Q: What does PET-OMAD-S (machine-learned potential) give for MgZnO2 in P-4m2 (at 4.5 GPa)?
A: The κl,avg (300 K) is 40.27 W/(m·K), the phonon thermal conductivity κph in the plane normal to c at room temperature is 44.25 W/(m·K), the κL along the c axis at room temperature is 32.31 W/(m·K) and the average lattice thermal conductivity of the isotopically pure crystal at room temperature is 44.06 W/(m·K).

Q: What does BEEF-vdW give for TiW3CN3 in P-6m2?
A: The average DOS within approximately ±0.2 eV of the Fermi level is 0.280 states/eV per atom.

Experimentally, ZnO (P63mc) has a highest zone-centre phonon of 552 cm⁻¹ (the silent B1 mode, at 10 K, by inelastic neutron scattering, on a single crystal).
Task: estimate the PET-OMAD-S+D3(BJ) (machine-learned potential) result for wurtzite ZnO in P63mc (+1% uniaxial strain along [1-100]) (remark: without LO-TO splitting).
Answer: top zone-centre optical mode 536 cm-1

Task: estimate the mBJ result for ZnMgS₂ in P4̄m2 (under biaxial strain of +1% in the (001) plane).
Answer: theoretical band gap 4.17 eV

Task: estimate the PBEsol result for LuNaPo₂ in R3̄m.
Answer: volume per atom 32.1 Å^3/atom

Q: What does PET-OMat-S (machine-learned potential) give for Hf4Ta2Nb2SiGe3 in C2?
A: The B0 is 157 GPa.

Q: What does AM05+U give for Ba2IrZnO6 in Fm-3m (remark: not the ground state)?
A: The theoretical band gap is 0.00 eV.

Task: estimate the GAM result for Ga₂SrH₆ in R3m.
Answer: ⟨ε∞⟩ 3.953, zero-frequency electronic refractive index (directional average) 1.988 and birefringence (ne − no) -0.106

Task: estimate the SevenNet-0 (machine-learned potential) result for scandium dioxide (ScO₂) in C2/m.
Answer: volume per atom 10.9 Å^3/atom

Q: What does PBEsol give for BeAg2GeO4 in I-4?
A: The volume per atom is 11.7 Å^3/atom.

Task: estimate the DD-r²SCANH result for oxygen difluoride (OF₂) in I4₁/amd (2 GPa).
Answer: theoretical minimum direct band gap 11.24 eV

Q: What does HSE06 give for BiCu₂LaO₂S₂ in P4mm?
A: The lowest zone-center optical phonon frequency (negative if imaginary) is 47.01 cm-1.

Task: estimate the MACE-MPA-0 (machine-learned potential) result for SnPdZr in P6₃mc.
Answer: lowest zone-center optical phonon frequency (negative if imaginary) 77.16 cm-1

Task: estimate the r2SCAN result for Y₂ZnO₄ in Cmcm.
Answer: volume per atom 13.2 Å^3/atom

Q: What does r2SCAN give for Bi₃PdZr₂ in P4̄m2?
A: The ΔHf is -0.39 eV per atom.

Q: What does PET-OMAD-S (machine-learned potential) give for RhSi₂ in Fm3̄m?
A: The Hill-averaged shear modulus GH is 35.54 GPa, the polycrystalline Young's modulus (Hill) is 99.48 GPa, the elastic modulus C11 is 192.0 GPa, the elastic modulus C12 is 151.8 GPa, the elastic modulus C44 is 52.06 GPa and the highest Γ-point phonon frequency of the simulation cell is 363.6 cm-1.

Task: estimate the PBEsol result for CdCsAs in P4/nmm.
Answer: elastic modulus C44 10.16 GPa, Poisson's ratio (Hill) 0.228, polycrystalline P-wave velocity 2.644 km s⁻¹, vt (polycrystal) 1.570 km s⁻¹ and θD^el 165.4 K

Task: estimate the MACE-MPA-0 (machine-learned potential) result for SnHf₂ in I4/mmm.
Answer: elastic modulus C11 99.31 GPa, elastic modulus C12 127.2 GPa, elastic modulus C13 89.60 GPa, elastic modulus C33 195.2 GPa and elastic modulus C44 74.77 GPa

Q: What does r2SCAN give for ZnLiPdCa in R3m?
A: The ρab (phonon-limited, 300 K) is 18.73 μΩ-cm, the phonon-limited electrical resistivity ρc at room temperature is 32.80 μΩ-cm, the electron-phonon coupling constant λ is 0.598 and the mean free path le of conduction electrons at room temperature is 5.774 nm.

Task: estimate the optB88-vdW result for AuIr₂Ti in P4/mmm.
Answer: theoretical band gap 0.00 eV

Task: estimate the PET-OMat-S+D3(BJ) (machine-learned potential) result for SBr in Aea2 (2 GPa).
Answer: lowest zone-center optical phonon frequency (negative if imaginary) 33.69 cm-1

Task: estimate the PBEsol result for AuNCO in R3̄ (4 GPa) (remark: without LO-TO splitting).
Answer: top zone-centre optical mode 2147 cm-1

Task: estimate the r2SCAN result for Fe₃SnGe₂ in P6/mmm (-1% axial strain in the [112̄0] direction).
Answer: net magnetization 1.10 μB/atom

Q: What does r2SCAN give for tetrapalladium sulfide (Pd₄S) in P4̄2₁c?
A: The lowest zone-center optical phonon frequency (negative if imaginary) is 56.27 cm-1.